Calculations on Mg2Si in Fm-3m (-0.8% uniaxial strain along [111]) with PET-MAD-S 1.6 (machine-learned potential) yield a volume per atom of 21.0 Å³ per atom. As measured, unstrained Mg2Si (Fm-3m) has a volume of 21.34 Å³/atom (diffraction).
With DFT (PBE), we obtain for TiZr2N3 in P-3m1, no. 164 (in the HfZr2N3 lattice) an electronic density of states near the Fermi level (within about 0.2 eV) of 0.377 states/eV per atom.
Calculations on VAs in P63/mmc with PET-OMAD-S (machine-learned potential) yield an arithmetic mean of the Voigt and Reuss shear moduli of 97.86 GPa, a VRH Young's modulus of 240.0 GPa, a single-crystal elastic constant C11 of 203.0 GPa, a single-crystal elastic constant C12 of 75.16 GPa, a single-crystal elastic constant C13 of 128.6 GPa and a single-crystal elastic constant C33 of 313.1 GPa.
Calculations on ullmannite (NiSbS) with PET-OMAD-S (machine-learned potential) yield a longitudinal sound speed in the polycrystalline material of 5.145 km s⁻¹, a polycrystalline shear wave velocity of 2.884 km s⁻¹ and a Debye temperature Θ_D from the average sound velocity of 373.3 K. Measurements on NiSbS (P213) find a Debye temperature of 310 K (calorimetric, low-temperature heat capacity).
With PET-OMAD-S (machine-learned potential), we obtain for AlBP2 in P-4m2, no. 115 (uniaxial strain ε = -2% along [100]) a volume per atom of 15.5 Å³ per atom.
With DFT (PBEsol), we obtain for antifluorite Li2Te (1.5 GPa) a volume per atom of 21.3 Å³ per atom. In the lab, Li2Te (Fm-3m) at ambient pressure shows a volume of 22.93 Å³/atom (diffraction).
Calculations on 2H-AgAlO2 with DFT (PBEsol) yield a volume per atom of 11.0 Å³ per atom. Experimentally, it has a volume of 11.09 Å³/atom (diffraction).
Calculations on ordered MgSe0.75S0.25 in Pm-3m, no. 221 with PET-OMAD-S (machine-learned potential) yield a volume per atom of 19.5 Å³ per atom.
Calculations on TiMoN2 in Imm2, no. 44 with DFT (PBE) yield an arithmetic mean of the Voigt and Reuss shear moduli of 233.6 GPa, a VRH Young's modulus of 561.5 GPa, a polycrystalline Poisson's ratio ν (Hill average) of 0.202, a longitudinal sound speed in the polycrystalline material of 9.309 km s⁻¹, a polycrystalline shear wave velocity of 5.690 km s⁻¹ and a Debye temperature Θ_D from the average sound velocity of 871.5 K.
Calculations on InAl2PAs2 in I-4m2 with GFN1-xTB (tight binding) (remark: without LO-TO splitting) yield a maximum zone-center phonon frequency (no LO-TO splitting) of 396 cm^-1.
Calculations on Sc4NiPd3Sb4 in P-43m, no. 215 with DFT (LDA) yield a formation energy from the elements of -1.08 eV/atom.
With PET-OMAD-S (machine-learned potential), we obtain for HfNbC2 in P4/mmm an arithmetic mean of the Voigt and Reuss shear moduli of 159.9 GPa, a VRH Young's modulus of 396.5 GPa, a largest normal-mode wavenumber at the simulation cell's Brillouin-zone center of 605.6 cm^-1, an E_mix (ref. HfC and NbC, both Fm-3m) of -29.64 meV/atom, a polycrystalline Poisson's ratio ν (Hill average) of 0.240 and a longitudinal sound speed in the polycrystalline material of 6.639 km s⁻¹.
With DFT (PBEsol), we obtain for NbFeSb in F-43m, no. 216 (remark: without LO-TO splitting) a maximum zone-center phonon frequency (no LO-TO splitting) of 271 cm^-1.
With DFT (PBE), we obtain for GaN a volume per atom of 12.1 Å³ per atom. When GaN (P63mc) is measured, the volume is 11.52 Å³/atom (diffraction).
Calculations on rock-salt ScP in Fm-3m (at 4 GPa) with DFT (PBE) yield a volume per atom of 18.1 Å³ per atom. Experiment gives ScP (Fm-3m) at ambient pressure a volume of 18.74 Å³/atom (diffraction).
With DFT (PBEsol), we obtain for blue gold (AuIn2) ((111) in-plane biaxial strain of +1%) (remark: without LO-TO splitting) a maximum zone-center phonon frequency (no LO-TO splitting) of 121 cm^-1.